Calculated properties

According to PBEsol, LiVF3 (R-3) has a calculated band gap of 1.92 eV.

According to PBE+D3, luzonite-type InGa₃As₄ (remark: doubtful) has a lowest optical phonon at the zone centre (negative if imaginary) of 57.09 cm⁻¹.

According to PBEsol, NbRuCo (Imma) (-1% biaxial strain in the (100) plane) has a density of states within about 0.2 eV of the Fermi level of 1.329 states/eV per atom, an energy relative to the unstrained cell of 3.964 meV/atom and a mean in-plane stress, positive in tension of -4.766 GPa.

According to WC, In₂Ga₂SbBi₃ (Pm) (under biaxial strain of -2.4% in the (001) plane) (remark: doubtful) has a density of states within about 0.2 eV of the Fermi level of 0.335 states/eV per atom.

At the r²SCAN+rVV10 level, SnPtS₄ (C2/m) shows a mean electron effective mass of 0.44 electron masses.

According to PW91, a 2D slab of NiO₂ (nickel dioxide) (+3% in-plane biaxial strain) (remark: without LO-TO splitting) has a highest zone-center phonon frequency of 609 cm⁻¹.

At the optB88-vdW level, Co₂AgTi (P6̄m2) shows a calculated band gap of 0.00 eV.

According to PBE, PdFeZn₂ (P4/mmm) (remark: without LO-TO splitting) has a highest zone-center phonon frequency of 230 cm⁻¹.

According to PBE, Mn₂SSe (R3̄m) (under biaxial strain of +1.5% in the (0001) plane) has a calculated band gap of 0.70 eV.

At the MS2 level, monoclinic Cr₃Se₄ (C2/m) (-1% [010] uniaxial strain) shows a density of states within about 0.2 eV of the Fermi level of 0.265 states/eV per atom, a spin polarisation near the Fermi level of 62.79 %, a largest spin moment on one atom of 3.462 μB, an energy relative to the unstrained cell of 0.684 meV/atom and a uniaxial stress, positive in tension of -1.069 GPa. In experiments on unstrained Cr3Se4 (C2/m), the ordered moment is 3 μB (for Cr, 4.2 K, Cr II site).

At the PBEsol level, HfZrTiN3 (P3m1) (-1.6% biaxial strain in the (0001) plane) shows a density of states within about 0.4 eV of the Fermi level of 0.333 states/eV per atom, an energy relative to the unstrained cell of 8.958 meV/atom and a mean in-plane stress, positive in tension of -8.249 GPa.

According to PBE, GeCP₂H₅I₃ (Amm2) (in the unit cell of SnCP₂H₅I₃) has a calculated smallest direct gap of 1.316 eV.

According to rev-vdW-DF2, WMoSe2Te2 (Pm) (-1% uniaxial strain along [100]) has a longest distance from Se to its first shell of neighbours of 2.656 Å and a mean transverse strain of 0.333 %.

According to PET-OMat-S (machine-learned potential), NaCl-type strontium selenide has a volume of 31.3 Å³ per atom. When it is measured, the volume is 30.23 Å³/atom (diffraction).

At the vdW-DF-C09 level, In₂GaS₄ (P3m1) shows a volume of 24.1 Å³ per atom.

According to PBE, CuScTe₂ (R3̄m) has a shear modulus (Hill average) of 16.60 GPa, a Young's modulus (Hill average) of 45.44 GPa, a Poisson's ratio (Hill average) of 0.369, a longitudinal speed of sound in a polycrystal of 3.624 km/s, a transverse speed of sound in a polycrystal of 1.651 km/s and an elastic Debye temperature of 190.0 K.

According to PBE+D3, Cd₅S₄Se (R3m) has a calculated band gap of 0.66 eV.

At the MACE-MPA-0 (machine-learned potential) level, Sr2MgReO6 (Fm-3m) (+3.6% shear strain between [001] and [110]) shows an energy relative to the unstrained cell of 3.558 meV/atom and a shear stress of 2.474 GPa.

At the PBE+D3(BJ) level, GeSiCSn (P3m1) (+3.6% [0001] uniaxial strain) shows a volume of 19.1 Å³ per atom.

At the MACE-MPA-0 (machine-learned potential) level, ZnSiSe₃ (R3c) (in the unit cell of ZnSiS₃) shows an elastic constant C44 of 15.18 GPa.

According to PBE+D3(BJ), demicheleite-(Cl) (BiSCl) (Pnma) (+1% biaxial strain in the (001) plane, other dimensions held) has a mean electron effective mass of 0.81 electron masses.

According to PBE, Sr2TiSnO6 (P4/mcc) has a density of 5.616 g/cm³, a mean distance to the nearest neighbour of 2.120 Å, a lattice constant a of 5.639 Å and a lattice constant c of 8.143 Å.

According to PET-MAD-S 1.6 (machine-learned potential), Pd2Si (P63/mmc) (at 6 GPa) has a volume of 13.6 Å³ per atom. When Pd2Si (P-62m) at ambient pressure is measured, the volume is 13.94 Å³/atom (diffraction).

At the rev-vdW-DF2 level, NiAs-type PtSn (P6₃/mmc) (-1.5% [0001] uniaxial strain) shows a density of states within about 0.2 eV of the Fermi level of 0.391 states/eV per atom, a mean Fermi velocity of 9.624 10⁵ m/s, an energy relative to the unstrained cell of 3.535 meV/atom and a uniaxial stress, positive in tension of -3.602 GPa.